PBEsol predicts that ordered Ga0.875Al0.125N in P3m1 (-1% (0001) biaxial strain) has a strain component in the direction normal to (0001) of 0.487 %.
When InAs (F-43m) is measured, the volume is 27.79 Å³/atom (diffraction). r2SCAN predicts that InAs in P63/mmc has an average volume per atom of 23 Å³/atom.